Formula & Symmetry & Case & observed & Method & Remark & Result \\
\hline
In$_{4}$HfGeSi$_{2}$O$_{14}$ & Cm & - & - & r2SCAN meta-GGA & - & ΔE$_{f}$ -2.42 eV/atom \\
SrPbSn2O6 & I-42m & - & - & SevenNet-0 (machine-learned potential) & - & volume per atom 13.9 Å^3/atom \\
rock-salt CdS & Fm-3m & - & CdS (P63mc): shear modulus = 15 GPa; CdS (hexagonal, P63mc): Young's modulus = 42 GPa (293 K, polycrystal average from single-crystal data) & r2SCAN meta-GGA & - & Voigt–Reuss–Hill shear modulus 36.71 GPa; VRH Young's modulus 95.99 GPa; stiffness matrix element C11 135.1 GPa; stiffness matrix element C12 56.96 GPa; stiffness matrix element C44 35.21 GPa \\
TeMoO$_{6}$ & P4mm & - & - & DFT (PBEsol) & - & Voigt–Reuss–Hill shear modulus 109.8 GPa; VRH Young's modulus 273.9 GPa; stiffness matrix element C11 347.2 GPa; stiffness matrix element C12 203.2 GPa; stiffness matrix element C13 42.87 GPa \\
Li5NCl2 & R-3m & - & - & rSCAN & - & computed smallest valence-to-conduction band gap at the same k-point 2.627 eV \\
PtNi$_{6}$ & R$\bar{3}$m & no spin & - & DFT (PBE) & doubtful & mean density of states in a window of roughly ±0.4 eV centred on E$_{F}$ 2.107 states/eV per atom \\
WMo$_{3}$S$_{3}$Se$_{5}$ & P3m1 & -2.4% biaxial strain in the (0001) plane & - & GFN1-xTB (tight binding) & doubtful: it relaxed to a cell whose proportions differ from the given one's by over 8% & average electron effective mass 1.17 m_0 \\
Y$_{6}$ScGaN$_{8}$ & C2/m & -0.5% uniaxial strain along [001] & - & DFT (PBE) & - & harmonic average of the effective mass of holes over crystal directions 0.421 m_0; strain energy 0.273 meV/atom; uniaxial stress (tension positive) -1.166 GPa \\
beta-mercuric sulfide & F$\bar{4}$3m & - & HgS (F-43m): optical gap = 0.54 eV (film, absorption edge from transmission and reflection) & HSE06 hybrid DFT & - & computed E$_{gap}$ 0.00 eV \\
ordered Ge$_{0.25}$Si$_{0.75}$O$_{2}$ & P2/m & - & - & PBE+D3(BJ) & - & average electron effective mass 0.47 m_0 \\
Pt$_{3}$Cd$_{3}$SnSb & Pmm2 & on the lattice of Pt3Zn3SnSb & - & DFT (PBE) & - & mean nearest-neighbour (NN) spacing 2.728 angstrom; mean distance d$_{avg}$ of the 12 nearest atoms from the Cd site 2.927 angstrom \\
Nb1 Te4 W1 & - & nanosheet, +3% biaxial strain in its plane & - & PET-OMAD-S (machine-learned potential) & without LO-TO splitting & highest-frequency Γ mode without LO–TO splitting 251 cm-1 \\
Al$_{3}$B$_{5}$N$_{8}$ & Cm & -1% uniaxial strain along [100] & - & r2SCAN meta-GGA & - & computed E$_{gap}$ 3.77 eV \\
Cd3GaN & Pm-3m & - & - & r2SCAN+SOC & - & ΔE$_{f}$ 0.49 eV/atom \\
CoAuSi$_{4}$ & R$\bar{3}$m & +1.6% biaxial strain in the (10-10) plane, other dimensions held & - & vdW-DF & - & mean density of states in a window of roughly ±0.2 eV centred on E$_{F}$ 0.360 states/eV per atom \\
Ce$_{3}$Ga & Pm$\bar{3}$m & - & - & DFT-LDA & without LO-TO splitting & highest-frequency Γ mode without LO–TO splitting 145 cm-1 \\